Calculated properties

Formula & Symmetry & Case & Functional & Remark & Result & measured \\
\hline
C₅H₉F₄Hg₂NO₂ & P1 & - & DFT (LDA) & - & calculated direct band gap 2.252 eV & - \\
Pb₅SrTe₆ & C2/m & +1.5% equibiaxial strain in (001) & hybrid DFT (HSE06) & - & calculated direct band gap 1.574 eV; mh* (harmonic average over directions) 0.189 mₑ; energy relative to the unstrained structure 2.742 meV per atom; avg. in-plane stress (+ = tension) 0.834 GPa & - \\
Ag3LaAs2 & P-3m1 & - & DFT (r2SCAN) & - & calculated direct band gap 0.226 eV & - \\
AlSe & I4/mmm & cell parameters taken from InSe & DFT-PBEsol & doubtful: the gap is so narrow that the bands may be crossed or inverted & calculated direct band gap 0.553 eV & - \\
chalcopyrite MgSiP₂ & - & uniaxially strained by -4.5% along [110] & B1WC & - & calculated direct band gap 2.158 eV & unstrained MgSiP2 (chalcopyrite, I-42d): band gap 2.34 eV (UV-vis-NIR transmittance) \\
InB₄PSb₄ & I4̄ & - & r²SCAN0 & - & calculated direct band gap 2.530 eV & - \\
Co₂Nb₂SiGe & P4̄m2 & uniaxially strained by +1.2% along [001] & hybrid DFT (HSE06) & - & calculated direct band gap 1.941 eV; mh* (harmonic average over directions) 0.573 mₑ; energy relative to the unstrained structure 1.879 meV per atom; uniaxial stress (tension positive) 3.513 GPa & - \\
CdMgLi₂N₂ & R3m & cell parameters taken from Li₂MgZnN₂ & DFT (r2SCAN) & - & calculated direct band gap 1.441 eV & - \\
SnZrSr₂O₆ & Pmm2 & - & hybrid DFT (HSE06) & - & calculated direct band gap 5.524 eV & - \\
In3AsS3 & Cm & - & MGGAC & - & calculated direct band gap 1.428 eV & - \\
CSe₂ & P4₂/mnm & at a pressure of 1.5 GPa & r²SCAN+D3(BJ) & doubtful & calculated direct band gap 2.033 eV & - \\
monoclinic Y₂O₃ & - & +4.5% equibiaxial strain in (010) & hybrid DFT (HSE06) & - & calculated direct band gap 5.553 eV & unstrained Y2O3 (Ia-3): optical gap 5.61 eV (polycrystal, Tauc analysis of the UV absorption edge) \\
C₂H₆Mg & P2₁/c & - & rVV10 & - & calculated direct band gap 3.386 eV & - \\
SnNb2O6 & C2/c & +4.5% biaxial strain in the (001) plane, other dimensions held & PBE0 & - & calculated direct band gap 3.751 eV & - \\
C16H12Se2 & P21/c & - & DD-r²SCANH & - & calculated direct band gap 3.261 eV & - \\
CrNiF6 & R-3 & - & hybrid DFT (HSE06) & - & calculated direct band gap 2.781 eV; largest on-site spin moment 1.817 Bohr magnetons & - \\
MgBa₂SO₆ & Fm3̄m & cell parameters taken from Sr₂MgSO₆ & HSE06@PBE & - & calculated direct band gap 4.287 eV & - \\
FePSe & P21/c & +0.75% uniaxial strain along [001] & rSCAN & - & calculated direct band gap 0.752 eV & - \\
CaIn2SiO6 & Cc & -2.4% biaxial strain in the (001) plane & r²SCAN0 & - & calculated direct band gap 4.989 eV & - \\
C12H4N2Se2 & P-1 & - & HISS & - & calculated direct band gap 1.171 eV & - \\
stibnite Sb₂S₃ & Pnma & uniaxial [001] strain of +1.5%, laterally clamped & rev-vdW-DF2 & - & calculated direct band gap 1.265 eV & unstrained Sb2S3 (Pnma): smallest direct gap 1.72 eV (single crystal, direct, optical absorption) \\
AgMg₂O₆I & R3 & - & HSE03 & - & calculated direct band gap 2.122 eV; median optical transition energy E_med 11.07 eV & - \\
SnMg₆O₈ & Fm3̄m & -0.75% equibiaxial strain in (001) & hybrid DFT (HSE06) & - & calculated direct band gap 5.626 eV; energy relative to the unstrained structure 1.084 meV per atom; avg. in-plane stress (+ = tension) -2.034 GPa & - \\
CP₂OSe₂ & P2₁2₁2₁ & - & HSE06+D3(BJ) & - & calculated direct band gap 1.440 eV; median optical transition energy E_med 4.354 eV & - \\